{"compound": "tetragonal NiPd2CuFe4", "space_group": "P4/mmm", "method": "MACE-MPA-0 (machine-learned potential)", "K_0 [GPa]": 153}
{"compound": "tetragonal Al5CoCu4", "space_group": "P4/mmm", "method": "r²SCAN", "DOS within ~0.2 eV of E_F [states/eV per atom]": 0.195, "spin polarization P close to the Fermi level [%]": 5.50, "largest single-site spin moment (m_max) [μ_B]": 0.919}
{"compound": "tetragonal InMn2Ti", "space_group": "P4/mmm", "method": "WC", "remark": "doubtful", "DOS within ~0.2 eV of E_F [states/eV per atom]": 0.517, "average band velocity magnitude at E_F [10⁵ m/s]": 2.291, "spin polarization P close to the Fermi level [%]": -53.03, "largest single-site spin moment (m_max) [μ_B]": 1.979}
{"compound": "triclinic C18H10O4", "space_group": "P-1", "method": "SCC-DFTB+LJ (tight binding)", "remark": "doubtful", "hole eff. mass (directional harmonic avg.) [m0]": 3.991}
{"compound": "monoclinic KO3Br", "space_group": "P21/m", "system": "lattice parameters set to KO3Cl values", "method": "GGA-PBEsol", "static ε_r": 5.2, "measured": "unstrained KO3Br (R3m): static permittivity 7.3 (298 K, at 2 MHz)"}
{"compound": "thortveitite-type In2Si2O7", "system": "under an applied pressure of 3 GPa", "method": "MGGAC", "remark": "doubtful", "hole eff. mass (directional harmonic avg.) [m0]": 2.358}
{"compound": "rhombohedral Zn17Y2", "space_group": "R-3m", "method": "r²SCAN", "volume per atom [Å³ per atom]": 15.5, "measured": "volume 16.07 Å³/atom (diffraction)"}
{"compound": "C8H4N2Se2", "space_group": "P21/c", "method": "rVV10", "volume per atom [Å³ per atom]": 12.3}
{"compound": "tetragonal CoTi", "space_group": "P4/mmm", "system": "lattice parameters set to TiIr values", "method": "GGA-PBEsol", "DOS within ~0.2 eV of E_F [states/eV per atom]": 1.395, "average band velocity magnitude at E_F [10⁵ m/s]": 2.675, "largest single-site spin moment (m_max) [μ_B]": 0.000}
{"compound": "Ca3Fe2O5I2", "space_group": "I4/mmm", "method": "MACE-MPA-0 (machine-learned potential)", "lowest optical phonon frequency at Γ (imaginary shown as negative) [cm⁻¹]": -111.3}
{"compound": "monoclinic BeCd5S5Se", "space_group": "Cm", "method": "r²SCAN", "m_e* [m0]": 0.18}
{"compound": "rhombohedral As2S2Se", "space_group": "R-3m", "method": "r2SCAN+D3(BJ)", "formation energy per atom [eV per atom]": -0.09}